Computed values

[DFT (r2SCAN)] Cd2HfSnO6 (R3, rhombohedral), point defect Al_Sn, 1-in-4 replacement: calculated widest gap near the Fermi level = 2.573 eV, calculated gap between filled and empty levels = 0.000 eV
[hybrid DFT (HSE06)] Pb8SSe3Te4 (R-3m, rhombohedral), point defect Cl_Se, 1-in-6 replacement: calculated widest gap near the Fermi level = 0.787 eV, calculated gap between filled and empty levels = 0.000 eV
[DD-r2SCANH] Ba3W2O9 (R-3m, rhombohedral), point defect Sr_Ba (site 1 of 2), 1-in-12 replacement: calculated widest gap near the Fermi level = 5.032 eV, calculated gap between filled and empty levels = 5.032 eV
[hybrid DFT (HSE06)] ordered In0.5Ga0.5N (Pc, monoclinic): calculated widest gap near the Fermi level = 1.656 eV, calculated gap between filled and empty levels = 1.656 eV [experiment: In0.5Ga0.5N (alloy, wurtzite, P63mc): band gap 1.75 eV (film, 295 K, optical absorption)]
[WC] hexagonal LaH3O3, neutral point defect O_i, 28 atoms per supercell: calculated widest gap near the Fermi level = 3.721 eV, calculated gap between filled and empty levels = 3.721 eV
[ωB97X] MgSnSi2O6 (C2/c, monoclinic): calculated widest gap near the Fermi level = 9.597 eV, calculated gap between filled and empty levels = 9.597 eV
[PBEsol+D3(BJ)] MgZn6Se7 (R3m, rhombohedral): calculated widest gap near the Fermi level = 1.252 eV, calculated gap between filled and empty levels = 1.252 eV
[DD-PBE0] β-ytterbium borate (remark: 4f levels left out): calculated widest gap near the Fermi level = 8.393 eV, calculated gap between filled and empty levels = 8.393 eV
[r2SCAN0] Ba2Ag2SeTeF2 (P4mm, tetragonal): calculated widest gap near the Fermi level = 3.217 eV, calculated gap between filled and empty levels = 3.217 eV
[hybrid DFT (HSE06)] CsGaH4 (Pnma, orthorhombic), neutral point defect Cs_i, 48 atoms per supercell: calculated widest gap near the Fermi level = 5.413 eV, calculated gap between filled and empty levels = 0.116 eV, largest spin moment on one atom = 0.038 μB
[r2SCANh] InGa4AlSb6 (P2, monoclinic), neutral point defect In_Ga (site 2 of 2), 24 atoms per supercell: calculated widest gap near the Fermi level = 0.975 eV, calculated gap between filled and empty levels = 0.975 eV
[DFT (r2SCAN)] LiZrPtGa (F-43m, cubic): calculated widest gap near the Fermi level = 1.565 eV, calculated gap between filled and empty levels = 1.565 eV
[DFT (r2SCAN)] HfSnS4 (Imma, orthorhombic), point defect In_Hf, 1-in-4 replacement: calculated widest gap near the Fermi level = 0.845 eV, calculated gap between filled and empty levels = 0.000 eV
[DD-r2SCANH] CdHg2S2Se (C2, monoclinic), neutral point defect V_Se, 24 atoms per supercell: calculated widest gap near the Fermi level = 2.352 eV, calculated gap between filled and empty levels = 2.352 eV
[HSEsol] Mg3Cd3S2Te4 (P1, triclinic): calculated widest gap near the Fermi level = 1.906 eV, calculated gap between filled and empty levels = 1.906 eV
[DFT (r2SCAN)] HP2-silicon disulfide, point defect Re_Si (site 3 of 3), 1-in-12 replacement (remark: doubtful): calculated widest gap near the Fermi level = 1.005 eV